Task: estimate the DFT-r2SCAN result for Pr2HgO2 (I4/mmm).
Answer: bulk elastic modulus 70 GPa

Task: estimate the DFT-r2SCAN result for HfTi4N4 (I4/m).
Answer: bulk elastic modulus 246 GPa

Q: What does DFT-r2SCAN give for Sr2Ag5Ga5 (Pmmm)?
A: The bulk elastic modulus is 69 GPa.

Q: What does DFT-r2SCAN give for rock-salt CaTe (spin polarization neglected)?
A: The bulk elastic modulus is 40 GPa.
In experiments on CaTe (Fm-3m), the bulk modulus is 41.8 GPa (high-pressure X-ray diffraction).

Q: What does DFT-PBEsol give for ThAsSe (P4/nmm)?
A: The bulk elastic modulus is 98 GPa.

Q: What does r²SCAN+rVV10 give for MgInAlS4 (P4122)?
A: The bulk elastic modulus is 85 GPa.

Task: estimate the r²SCAN+rVV10 result for Ca5Au2 (C2/c).
Answer: bulk elastic modulus 33 GPa

Task: estimate the DFT-r2SCAN result for LaRuSi3 (I4mm).
Answer: bulk elastic modulus 120 GPa